B2 cobalt aluminide was studied in r2SCAN+D4, where its mean atomic volume equals 11 Å3/atom. Within BEEF-vdW, columbite-type nickel niobate is found to have a mean atomic volume of 12 Å3/atom. When it is measured, the volume is 11.16 Å³/atom (diffraction). LiV3O8 (space group P21/m) was studied in r2SCAN+D3, where its mean atomic volume equals 11 Å3/atom. Experiment gives LiV3O8 (P21/m) a volume of 11.48 Å³/atom (diffraction). Within vdW-DF2, Al₄BaSe₇ (space group Pc, no. 7) is found to have a mean atomic volume of 29 Å3/atom. In experiments on it, the volume is 25.32 Å³/atom (93 K, diffraction). ruthenium sesquisilicide (space group Pbcn, no. 60) was studied in PET-OMATPES (a learned potential that was trained on r2SCAN), at its own relaxed structure and not DFT's, where its mean atomic volume equals 14 Å3/atom. Measurements on it find a volume of 13.45 Å³/atom (diffraction). Within BEEF-vdW, OsO4 (space group C2/c) is found to have a mean atomic volume of 19 Å3/atom. Measurements on OsO4 (C2) find a volume of 16.43 Å³/atom (diffraction). B₃NO₁₀Pb₃ (space group Pnma, no. 62) was studied in vdW-DF3-opt2, where its mean atomic volume equals 14 Å3/atom. Measurements on it find a volume of 13.46 Å³/atom (293 K, diffraction). Within rev-vdW-DF2, alpha-GeSe (space group Pnma) is found to have a mean atomic volume of 23 Å3/atom. Experiment gives GeSe (Pnma) a volume of 22.91 Å³/atom (diffraction). cubic thallic oxide was studied in r2SCAN+D4, where its mean atomic volume equals 15 Å3/atom. Experimentally, it has a volume of 14.62 Å³/atom (diffraction). Within DFT (PBE), orthorhombic dimolybdenum carbide is found to have a mean atomic volume of 13 Å3/atom. jeppeite (potassium hexatitanate) was studied in DFT (PBE), where its mean atomic volume equals 13 Å3/atom. In experiments on it, the volume is 12.73 Å³/atom (diffraction). Within r2SCAN+D3, EuPd₂Si₂ (space group I4/mmm, no. 139) is found to have a mean atomic volume of 17 Å3/atom. CdEr₂S₄ spinel was studied in DFT (PBEsol), where its mean atomic volume equals 24 Å3/atom. In experiments on CdEr2S4 (Fd-3m), the volume is 24.42 Å³/atom (diffraction). Within DFT (r2SCAN), OS₆Sn₂Sr₂Zn (space group P4̄2₁m, no. 113) is found to have a mean atomic volume of 25 Å3/atom. Al₃F₁₄Na₅ (space group P4/mnc, no. 128) was studied in DFT (PBEsol), where its mean atomic volume equals 12 Å3/atom. In the lab, it shows a volume of 11.63 Å³/atom (diffraction). AuGa2 (space group Fm-3m) was studied in DFT (LDA), where its mean atomic volume equals 18 Å3/atom. Experimentally, it has a volume of 18.57 Å³/atom (diffraction). Within r2SCANh, K3GdF6 (space group P21/c) is found to have a mean atomic volume of 19 Å3/atom. ZrSiO4 (space group I41/amd) was studied in DFT (LDA), where its mean atomic volume equals 11 Å3/atom. Experiment gives it a volume of 10.94 Å³/atom (diffraction). CdCs₂Ge₃S₈ (space group P2₁2₁2₁, no. 19) was studied in r2SCAN+D3, where its mean atomic volume equals 28 Å3/atom. Measurements on it find a volume of 28.32 Å³/atom (293 K, diffraction). Within PBE+D3, rutile FeF2 (space group P42/mnm) (remark: D3 may have made this false) is found to have a mean atomic volume of 12 Å3/atom. In the lab, it shows a volume of 12.16 Å³/atom (diffraction). wolframite-type MnMoO4 (space group P2/c) was studied in RPBE, where its mean atomic volume equals 12 Å3/atom. When MnMoO4 (C2/m) is measured, the volume is 14.23 Å³/atom (diffraction). Ba2BiInSe5 (space group Cmc21) was studied in AM05, where its mean atomic volume equals 30 Å3/atom. When it is measured, the volume is 30.29 Å³/atom (293 K, diffraction). YAB (YAl3(BO3)4) (space group R32) was studied in SCAN, where its mean atomic volume equals 9 Å3/atom. When YAl3(BO3)4 (R32) is measured, the volume is 9.03 Å³/atom (diffraction). B20 AlPt (space group P2₁3, no. 198) was studied in r2SCAN-L, where its mean atomic volume equals 15 Å3/atom.